At the PBE+U level, Sc2Cr4O9 (space group Pbam) shows a unit cell dimension a of 6.539 angstrom, a lattice parameter b of 8.281 angstrom and a unit-cell parameter c of 6.534 angstrom.
At the r2SCAN level, SnGe2Se2Te (space group P3m1) shows a CBM effective mass of 0.33 m_0.
At the rev-vdW-DF2 level, Ge3Cl8 (space group P21/c) (+1.6% uniaxial strain along [010]) (remark: doubtful) shows a CBM effective mass of 1.43 m_0.
According to PET-OMAD-S (machine-learned potential), TaMoN2 (space group P3m1) has a GH of 54.40 GPa, a polycrystalline Young's modulus (Hill) of 152.4 GPa, a C11 of 295.9 GPa, a C12 of 187.1 GPa, a C13 of 231.7 GPa and a C33 of 564.3 GPa.
According to PET-OMat-S (machine-learned potential), TaRhCo2 (space group P4/mmm) (+1.5% biaxial strain in the (100) plane) has a lowest optical-branch frequency at the BZ center (negative for an imaginary mode) of 123.0 1/cm.
According to PBEsol, a sheet of ScSbTe3 has a mean NN distance of 2.897 angstrom, a thickness d from the bottommost to the topmost atom of 7.187 angstrom, a unit cell dimension a of 4.130 angstrom, a lattice parameter b of 7.221 angstrom and an average Sc-site bond length (6 nearest neighbors) of 2.929 angstrom.
According to TPSS, MoRe (space group P3m1) (at 8 GPa) has a density of states within about 0.2 eV of the Fermi energy of 1.099 states/eV per atom and a Fermi-surface average of vF of 3.795 10⁵ m/s.
At the PBE level, RuIr (space group P-6m2) shows a cell volume per atom of 14.1 A^3/atom.
Experiment gives BN (phase not stated) a density of 2.25 g/cm³ (300 K). At the rVV10 level, BN (space group Fmm2) shows a unit cell dimension a of 2.518 angstrom, a unit-cell parameter c of 4.355 angstrom, a mass per unit volume of 2.264 g/cc and a mean NN distance of 1.452 angstrom.
According to PBEsol, ordered CuIn0.5Al0.5O2 (space group P2/m) has a lowest optical-branch frequency at the BZ center (negative for an imaginary mode) of 53.84 1/cm.
When unstrained Cs2TeCl6 (Fm-3m) is measured, the highest zone-centre phonon is 289 cm⁻¹ (single crystal, Raman). At the PBEsol level, vacancy-ordered double perovskite Cs2TeCl6 (+2% biaxial strain in the (001) plane, other dimensions held) (remark: without LO-TO splitting) shows a top zone-centre optical mode of 276 1/cm.
According to PET-OMat-S+D3(BJ) (machine-learned potential), MoSeS (space group P-3m1) (+0.8% biaxial strain in the (0001) plane) has a cell volume per atom of 18.8 A^3/atom.
At the PBE+D3(BJ) level, ordered WS0.5Se1.5 (space group Pmn21) shows a harmonic average of the effective mass of holes over crystal directions of 0.787 m_0.
At the MACE-MPA-0 (machine-learned potential) level, a sheet of ordered AlSe0.5S0.5 (+1% biaxial strain in its plane) shows a strain energy per atom of 1.804 meV atom⁻¹ and an avg. in-plane σ2D (tension > 0) of 0.948 N/m.
According to PBEsol, VNbO4 (space group Cmmm) has a net magnetic moment μ of 0.30 Bohr magnetons per atom.
According to LDA (VWN), SnSi3CGe3 (space group Pmm2) (-3.6% biaxial strain in the (001) plane) has a density of states within about 0.2 eV of the Fermi energy of 0.165 states/eV per atom.